Calculated properties

Q: What does PBE+D3(BJ) give for Ag2SiO3 in Pmmn (remark: doubtful: it includes the strain energy of another functional's geometry)?
A: The formation energy is -1.31 eV/atom.

Task: estimate the PBE+U result for Ba2MnFeO5 in Fmmm.
Answer: formation energy -2.40 eV/atom

Task: estimate the PBE result for NdNiAl3 in Pm-3m.
Answer: formation energy -0.44 eV/atom

Task: estimate the SCAN result for PbSn4S5 in I4/mmm (remark: doubtful: it includes the strain energy of another functional's geometry).
Answer: formation energy -0.40 eV/atom

Task: estimate the PBE+D4 result for B4N3P in Imm2.
Answer: formation energy -0.55 eV/atom

Q: What does WC give for M-type LuTaO4 in C2/c?
A: The formation energy is -3.48 eV/atom.

Task: estimate the PET-OMat-S+D3(BJ) (machine-learned potential) result for In2Te5 in I4/m.
Answer: formation energy -0.20 eV/atom
In experiments on In2Te5 (phase not stated), the formation enthalpy is -175.3 kJ/mol (298.15 K).

Task: estimate the SevenNet-0 (machine-learned potential) result for LaInBi in I41md (remark: doubtful: it relaxed to a cell whose proportions differ from the given one's by over 8%).
Answer: formation energy -0.51 eV/atom

Task: estimate the PBEsol result for HfSiC2 in P3m1.
Answer: formation energy -0.09 eV/atom

Q: What does r2SCAN+D3(BJ) give for In2S3 in R-3m?
A: The formation energy is -0.80 eV/atom.
Experimentally, In2S3 (I41/amd) has a formation enthalpy of -355.6 kJ/mol (298 K).

Task: estimate the PET-OMat-S (machine-learned potential) result for Zr2CN in P4/mmm.
Answer: formation energy -1.42 eV/atom

Q: What does LDA give for FeNiB in Fmmm (remark: doubtful: it includes the strain energy of another functional's geometry)?
A: The formation energy is -0.31 eV/atom.

Q: What does r2SCAN give for Ag2TaNbO6 in R3?
A: The formation energy is -2.15 eV/atom.

Q: What does r2SCAN+rVV10 give for 6H-SiC in P63mc (remark: doubtful: it includes the strain energy of another functional's geometry)?
A: The formation energy is -0.36 eV/atom.
Experimentally, it has a formation enthalpy of -65.2 kJ/mol (6H, 298 K).

Task: estimate the PBE result for FeCoB2 in Amm2.
Answer: formation energy -0.37 eV/atom

Q: What does LDA give for NiWSi4 in F222 (remark: doubtful: it includes the strain energy of another functional's geometry)?
A: The formation energy is -0.05 eV/atom.

Q: What does PBE give for Na3SI in Pm-3m (started as R32)?
A: The formation energy is -1.16 eV/atom.

Task: estimate the SevenNet-l3i5 (machine-learned potential) result for GeSn2N4 in P21/m.
Answer: formation energy 0.17 eV/atom

Task: estimate the LDA result for Zn5HgS6 in P3m1.
Answer: formation energy -0.81 eV/atom

Q: What does SCAN give for Ti2ZrC3 in I4/mmm (remark: doubtful: it includes the strain energy of another functional's geometry)?
A: The formation energy is -0.95 eV/atom.

Q: What does optB88-vdW give for HfSSe in P3m1 (P3m1 order with 25% unlike pairs)?
A: The formation energy is -1.66 eV/atom.

Q: What does PBEsol give for Ni2Ge in P63/mmc?
A: The formation energy is -0.34 eV/atom.
Experimentally, Ni2Ge (Pnma) has a formation enthalpy of -111 kJ/mol.

Q: What does rev-vdW-DF2 give for WMoS2Te2 in P-6m2?
A: The formation energy is -0.47 eV/atom.

Task: estimate the LDA result for WAs2 in I4/mmm (remark: doubtful: it includes the strain energy of another functional's geometry).
Answer: formation energy 0.23 eV/atom

Q: What does PBE give for Ag4VO4 in I-4 (remark: doubtful: it includes the strain energy of another functional's geometry)?
A: The formation energy is -0.93 eV/atom.

Q: What does PBE give for In3PAs2 in Imm2?
A: The formation energy is -0.25 eV/atom.

Task: estimate the PBE result for In5AlN6 in Cm.
Answer: formation energy -0.11 eV/atom

Task: estimate the PBE result for In3GaAs4 in Pm.
Answer: formation energy -0.24 eV/atom

Task: estimate the SevenNet-0 (machine-learned potential) result for Sn3GeO8 in Cm.
Answer: formation energy -1.59 eV/atom

Q: What does PBE give for Ti2PdZn in P4/mmm?
A: The formation energy is -0.33 eV/atom.

Task: estimate the PBE result for BaNi2Bi2O in P4/mmm (remark: doubtful).
Answer: formation energy -0.36 eV/atom

Q: What does PBE give for L12 PtCu3?
A: The formation energy is -0.13 eV/atom.
Measurements on it find a formation enthalpy of -43.2 kJ/mol.